Simulation summary

Crystal	Symmetry	experiment	Theory	V/N [Å3/atom]
PuPd₂Si₂	I4/mmm	-	r²SCAN	17.3
Ta₂O₅ (ditantalum pentoxide)	I4₁/amd	Ta2O5 (Pmmm): volume 12.73 Å³/atom (diffraction)	GGA-PBEsol	13.8
BaMg2Si2	I4/mmm	volume 23.98 Å³/atom (diffraction)	r²SCAN	23.9
TlAsS₂	P2₁/c	volume 25.76 Å³/atom (diffraction)	r2SCAN+rVV10	25.8